{"compound": "Ca2Mg4Te5S", "space_group": "C2/m", "method": "GAM", "volume per atom [Å3/atom]": 28.2}
{"compound": "wurtzite-derived Mg2PN3", "system": "under biaxial strain of +2% in the (100) plane", "method": "GGA-PBEsol", "lowest optical phonon frequency at Γ (imaginary shown as negative) [cm^-1]": 220.1, "Tr(κ_L)/3 at 300 K [W/(m K)]": 23.89, "average lattice thermal conductivity of the isotopically pure crystal at 300 K [W/(m K)]": 24.45}
{"compound": "Pb3Nb2O8", "space_group": "R-3m", "method": "DFT-LDA", "remark": "doubtful: it includes the strain energy of another functional's geometry", "formation enthalpy [eV atom⁻¹]": -2.18}
{"compound": "Zr3NbZn2", "space_group": "P4/mmm", "method": "MACE-MPA-0 (machine-learned potential)", "lowest optical phonon frequency at Γ (imaginary shown as negative) [cm^-1]": 72.48}
{"compound": "zincblende zinc sulfide", "space_group": "F-43m", "method": "HSE06+BSE", "BSE refractive index at 589 nm": 2.604, "lab value": "refractive index 2.36 (cubic, polycrystal, at 600 nm, CVD, hot isostatically pressed, multispectral grade)"}
{"compound": "Ga2Al3S8", "space_group": "C2/m", "method": "HSE", "calculated bandgap energy [eV]": 0.00}
{"compound": "In2BiSbS6", "space_group": "Pmn2_1", "method": "r²SCAN", "lowest optical phonon frequency at Γ (imaginary shown as negative) [cm^-1]": 22.91}
{"compound": "SrCaNi2Zn", "space_group": "Imm2", "method": "MS-PBEl", "electronic density of states near the Fermi level (within about 0.2 eV) [states/eV per atom]": 0.538}
{"compound": "Zn5SSe3Te", "space_group": "Imm2", "method": "GGA-PBEsol", "remark": "without LO-TO splitting", "maximum zone-center phonon frequency (no LO-TO splitting) [cm^-1]": 290}
{"compound": "SrAu2Al", "space_group": "R-3m", "system": "on the lattice of SrPt2Al", "method": "r²SCAN", "ρ(300 K) [μΩ-cm]": 11.4}
{"compound": "In2SnTe5", "space_group": "P1", "method": "HISS", "calculated min. direct gap [eV]": 1.630}
{"compound": "YLaPdCu", "space_group": "F-43m", "system": "keeping the YScPdCu lattice", "method": "HISS", "calculated bandgap energy [eV]": 0.00}
{"compound": "GaAlNSb", "space_group": "Pmn2_1", "method": "HSE", "calculated bandgap energy [eV]": 0.00}
{"compound": "GaAl3N3P", "space_group": "Cm", "method": "PET-MAD-S 1.6 (machine-learned potential)", "remark": "without LO-TO splitting", "maximum zone-center phonon frequency (no LO-TO splitting) [cm^-1]": 675}
{"compound": "Sr2MgCu", "space_group": "Cmmm", "method": "GGA-PBEsol", "calculated bandgap energy [eV]": 0.00}
{"compound": "CrCu3", "space_group": "Pm-3m", "method": "r²SCAN", "density [g/cm3]": 8.049, "mean distance to the closest neighbouring atom [Å]": 2.606, "lattice parameter a [Å]": 3.685, "average nearest-neighbor distance at the 12-coordinate Cu site [Å]": 2.606}
{"compound": "GeSiC2", "space_group": "R3m", "system": "pressurized to 15 GPa", "method": "r²SCAN50", "calculated bandgap energy [eV]": 3.26}
{"compound": "Ta2Ru3", "space_group": "I4/mmm", "method": "r²SCAN", "formation enthalpy [eV atom⁻¹]": -0.30}
{"compound": "B3 beryllium telluride", "system": "strained +0.75% in shear between [110] and [001]", "method": "GGA-PBEsol", "remark": "without LO-TO splitting", "maximum zone-center phonon frequency (no LO-TO splitting) [cm^-1]": 475, "lab value": "BeTe (F-43m): highest zone-centre phonon 461 cm⁻¹ (film, Raman scattering)"}
{"compound": "ScYO3", "space_group": "R-3", "method": "DD-PBE0", "calculated min. direct gap [eV]": 6.826}
{"compound": "K2SrNi2S4", "space_group": "C2/m", "method": "MACE-MPA-0 (machine-learned potential)", "Debye temperature (elastic) [K]": 220.3}
{"compound": "TaRu3Al2", "space_group": "Cmmm", "method": "PET-OMat-S (machine-learned potential)", "volume per atom [Å3/atom]": 14.4}
{"compound": "A15 Nb3Si", "method": "r²SCAN", "volume per atom [Å3/atom]": 16.6, "lab value": "Nb3Si (Pm-3m): volume 18.79 Å³/atom (diffraction)"}
{"compound": "Ta2NbWSe6", "space_group": "R3", "method": "r²SCAN", "remark": "doubtful: it relaxed to a cell whose proportions differ from the given one's by over 8%", "volume per atom [Å3/atom]": 20.6}